Calculated properties

r2SCAN gives Sc2In2Sb3F3 (C2) a reflectivity R(λ = 589 nm) of 43.34 %, a 589 nm extinction coefficient of 2.057, a n at 193 nm of 1.042 and a 193 nm extinction coefficient of 1.621.
PBEsol+SOC gives NaAc₂FeSe₆ (Fm3̄m) a magnetic moment of 0.24 μB/atom.
PET-OMat-S (machine-learned potential) gives VIr (Pm3̄m) a V/N of 14.2 Å³/atom. In the lab, VIr (P4/mmm) shows a volume of 13.79 Å³/atom (diffraction).
PBEsol gives guanajuatite (bismuth selenide) (+1.5% shear strain between [010] and [001]) an E(ε) − E(0) of 0.508 meV atom⁻¹ and a stress in shear of 0.400 GPa.